DFT results

r2SCAN+rVV10 shifted to the HSE06 gap predicts that HgAg2Cs2Cl6 [R-3m] has a refractive index at long wavelengths of 1.87, an electronic permittivity of 3.48, a refractive index at 589 nm of 1.95, a birefringence at long wavelengths of 0.057, a birefringence at 589 nm of 0.100 and an onset of direct absorption at 1 per μm of 2.53 eV. r2SCAN+rVV10 shifted to the HSE06 gap gives C10H19Cl2N5O2 [P2_1] a refractive index at long wavelengths of 1.63, an electronic permittivity of 2.67, a refractive index at 589 nm of 1.65, a birefringence at long wavelengths of 0.059, a birefringence at 589 nm of 0.061 and a Abbe number of 44. r2SCAN shifted to the HSE06 gap gives strontium peroxide (SrO2) [C2/c] a refractive index at long wavelengths of 1.73, an electronic permittivity of 2.98, a refractive index at 589 nm of 1.74, a birefringence at long wavelengths of 0.155, a birefringence at 589 nm of 0.162 and a Abbe number of 53. r2SCAN+rVV10 shifted to the HSE06 gap predicts that BP4S3Br3 [P2_1/m] has a refractive index at long wavelengths of 2.22, an electronic permittivity of 4.91, a refractive index at 589 nm of 2.31, a birefringence at long wavelengths of 0.155, a birefringence at 589 nm of 0.184 and a Abbe number of 18. r2SCAN shifted to the HSE06 gap gives CeBa2Li2S5 [C2/m] a refractive index at long wavelengths of 2.26, an electronic permittivity of 5.11, a refractive index at 589 nm of 2.44, a birefringence at long wavelengths of 0.175, a birefringence at 589 nm of 0.241 and an onset of direct absorption at 1 per μm of 2.50 eV. r2SCAN shifted to the HSE06 gap predicts that IrHgRbF6 [P312] has a refractive index at long wavelengths of 1.73, an electronic permittivity of 3.01, a refractive index at 589 nm of 2.00, a birefringence at long wavelengths of 0.296, a birefringence at 589 nm of 0.636 and an onset of direct absorption at 1 per μm of 2.30 eV. r2SCAN shifted to the HSE06 gap gives IrSnTe [P2_1/c] a refractive index at long wavelengths of 4.22, an electronic permittivity of 17.8, a refractive index at 589 nm of 4.69, a birefringence at long wavelengths of 0.320, a birefringence at 589 nm of 0.503 and an onset of direct absorption at 1 per μm of 1.26 eV. r2SCAN+U shifted to the HSE06 gap predicts that BiMnO5P [P-1] has a refractive index at long wavelengths of 1.93, an electronic permittivity of 3.73, a refractive index at 589 nm of 1.97, a birefringence at long wavelengths of 0.064, a birefringence at 589 nm of 0.071 and a Abbe number of 31. Experimentally, KI (Fm-3m) has a refractive index of 1.6664 (at 589 nm, 293 K). Experimentally, KI (NaCl structure, Fm-3m) has an electronic permittivity of 2.69 (square of refractive index). r2SCAN+rVV10 shifted to the HSE06 gap gives potassium iodide (KI) [Pm-3m] a refractive index at long wavelengths of 1.82, an electronic permittivity of 3.32, a refractive index at 589 nm of 1.87, a Abbe number of 27, an onset of direct absorption at 1 per μm of 4.97 eV and a theoretical onset above band gap of 0.55 eV. r2SCAN+U shifted to the HSE06 gap gives Cr3Sr2O8 [P-1] a refractive index at long wavelengths of 2.26, an electronic permittivity of 5.10, a refractive index at 589 nm of 2.66, a birefringence at long wavelengths of 0.434, a birefringence at 589 nm of 1.056 and an onset of direct absorption at 1 per μm of 2.13 eV. r2SCAN shifted to the HSE06 gap predicts that OsPm2LiO6 [P2_1/c] has a refractive index at long wavelengths of 2.21, an electronic permittivity of 4.87, a refractive index at 589 nm of 2.32, a birefringence at long wavelengths of 0.090, a birefringence at 589 nm of 0.143 and an onset of direct absorption at 1 per μm of 2.70 eV. r2SCAN shifted to the HSE06 gap predicts that SrBr2·2H2O [C2/c] has a refractive index at long wavelengths of 1.73, an electronic permittivity of 3.00, a refractive index at 589 nm of 1.76, a birefringence at long wavelengths of 0.056, a birefringence at 589 nm of 0.058 and a Abbe number of 39. r2SCAN shifted to the HSE06 gap + SOC gives YLaO2I2 [P4mm] a refractive index at long wavelengths of 2.10, an electronic permittivity of 4.41, a refractive index at 589 nm of 2.16, a birefringence at long wavelengths of 0.096, a birefringence at 589 nm of 0.107 and a Abbe number of 27. r2SCAN shifted to the HSE06 gap gives BaNbP2O8 [C2/m] a refractive index at long wavelengths of 1.73, an electronic permittivity of 3.00, a refractive index at 589 nm of 1.77, a birefringence at long wavelengths of 0.058, a birefringence at 589 nm of 0.067 and an onset of direct absorption at 1 per μm of 2.91 eV. r2SCAN shifted to the HSE06 gap gives RbK3Os2O6 [P-3] a refractive index at long wavelengths of 1.73, an electronic permittivity of 2.99, a refractive index at 589 nm of 1.77, a birefringence at long wavelengths of 0.103, a birefringence at 589 nm of 0.104 and a Abbe number of 27. r2SCAN shifted to the HSE06 gap gives ordered Mg0.125Zn0.875Se [F-43m] a refractive index at long wavelengths of 2.41, an electronic permittivity of 5.82, a refractive index at 589 nm of 2.57, an onset of direct absorption at 1 per μm of 2.51 eV, a theoretical onset above band gap of 0.02 eV and an onset of direct absorption at 10 per μm of 3.72 eV.